## tetragonal NbON (niobium(V) oxynitride) (space group I4₁md)
r2SCAN, of the electrons alone, at long wavelengths results
index of refraction: 2.825
Δn: 0.104

## tetragonal RbReO₄ (rubidium perrhenate) (space group I4₁/a)
r2SCAN, of the electrons alone, at long wavelengths results
index of refraction: 1.602
Δn: 0.025

## monoclinic AsO₄P (space group Cc)
r2SCAN, of the electrons alone, at long wavelengths results
index of refraction: 1.799
Δn: 0.217

## PrScO3 (space group Pnma)
LDA, of the electrons alone, at long wavelengths results
index of refraction: 2.237
Δn: 0.058
lab value: PrScO3 (Pnma): refractive index = 2.2 (film, ellipsometry at 400 nm)

## tetragonal HgHfF₆ (mercury hafnium fluoride) (space group I4/m)
r2SCAN, of the electrons alone, at long wavelengths results
index of refraction: 1.484
Δn: 0.001

## Li3NbS4 (space group P-43m)
r2SCAN, of the electrons alone, at long wavelengths results
index of refraction: 1.720
Δn: 0.000

## tetragonal BaSrTiO₄ (barium strontium titanium oxide) (space group I4mm)
r2SCAN, of the electrons alone, at long wavelengths results
index of refraction: 2.158
Δn: 0.051

## rhombohedral BiScO₃ (bismuth scandium oxide) (space group R3m)
r2SCAN, of the electrons alone, at long wavelengths results
index of refraction: 2.187
Δn: 0.074

## orthorhombic cesium orthomolybdate
r2SCAN, of the electrons alone, at long wavelengths results
index of refraction: 1.650
Δn: 0.013

## rhombohedral LaScO₃ (lanthanum scandium oxide) (space group R3c)
r2SCAN, of the electrons alone, at long wavelengths results
index of refraction: 2.157
Δn: 0.091
lab value: LaScO3 (Pnma): refractive index = 2.11 (film, ellipsometry at 400 nm)

## monoclinic Na₂Be₄O₅ (sodium beryllium oxide) (space group Cm)
r2SCAN, of the electrons alone, at long wavelengths results
index of refraction: 1.617
Δn: 0.018

## BaSmO(BO3) (space group P-6m2)
r2SCAN, of the electrons alone, at long wavelengths results
index of refraction: 1.867
Δn: 0.031

## monoclinic MgO₅Si₂ (space group P2/c)
r2SCAN, of the electrons alone, at long wavelengths results
index of refraction: 1.489
Δn: 0.021

## orthorhombic SSe₂Zn (space group Ama2)
r2SCAN, of the electrons alone results
index of refraction: 2.696
Δn: 0.608

## tetragonal BrClSr (space group P4/nmm)
PBEsol, of the electrons alone results
index of refraction: 1.893
Δn: 0.012

## Sr3WO6 (space group P21/c)
r2SCAN, of the electrons alone, at long wavelengths results
index of refraction: 1.978
Δn: 0.027

## tetragonal B₂O₆S (space group I-42d)
r2SCAN, of the electrons alone, at long wavelengths results
index of refraction: 1.643
Δn: 0.019

## GaP (gallium monophosphide)
r2SCAN, of the electrons alone, at long wavelengths results
index of refraction: 3.060
Δn: 0.000
lab value: refractive index = 3.32

## orthorhombic GeI₄Tl₂ (space group P2₁2₁2)
r2SCAN, of the electrons alone, at long wavelengths results
index of refraction: 2.466
Δn: 0.052

## trigonal O₈Pr₆Se (space group P-31m)
r2SCAN, of the electrons alone, at long wavelengths results
index of refraction: 2.165
Δn: 0.030

## trigonal Tl₂CaS₂ (thallium calcium sulfide) (space group P-3m1)
r2SCAN, of the electrons alone, at long wavelengths results
index of refraction: 2.516
Δn: 0.072

## monoclinic Ge₂O₆Si (space group C2)
r2SCAN, of the electrons alone, at long wavelengths results
index of refraction: 1.653
Δn: 0.028

## MgHfF6 (space group R-3)
r2SCAN, of the electrons alone, at long wavelengths results
index of refraction: 1.406
Δn: 0.001

## orthorhombic Na₂PdTe₂ (sodium palladium telluride) (space group Cmc2₁)
r2SCAN, of the electrons alone results
index of refraction: 3.001
Δn: 1.319

## orthorhombic Na₃AsS₄ (sodium tetrathioarsenate) (space group Pmn2₁)
r2SCAN, of the electrons alone, at long wavelengths results
index of refraction: 1.806
Δn: 0.021

## orthorhombic KBeScTe₃ (potassium beryllium scandium telluride) (space group Cmcm)
r2SCAN, of the electrons alone, at long wavelengths results
index of refraction: 2.607
Δn: 0.662

## orthorhombic Tl₂Te₃ (dithallium tritelluride) (space group Pnma)
r2SCAN, of the electrons alone, at long wavelengths results
index of refraction: 3.936
Δn: 1.233

## orthorhombic B₁₃C₂Li (space group Imma)
r2SCAN, of the electrons alone, at long wavelengths results
index of refraction: 2.583
Δn: 0.103

## orthorhombic ErSc₃O₆ (erbium scandium oxide) (space group Ibca)
PBEsol, of the electrons alone, at long wavelengths results
index of refraction: 2.122
Δn: 0.013

## hexagonal C₃CdHfN₆ (space group P-6c2)
r2SCAN, of the electrons alone, at long wavelengths results
index of refraction: 1.986
Δn: 0.811

## orthorhombic B₃Na₃O₉Sm₂ (space group Ama2)
r2SCAN, of the electrons alone, at long wavelengths results
index of refraction: 1.733
Δn: 0.033

## cubic Cs₂RbInF₆ (cesium rubidium indium fluoride) (space group Fm-3m)
r2SCAN, of the electrons alone, at long wavelengths results
index of refraction: 1.470
Δn: 0.000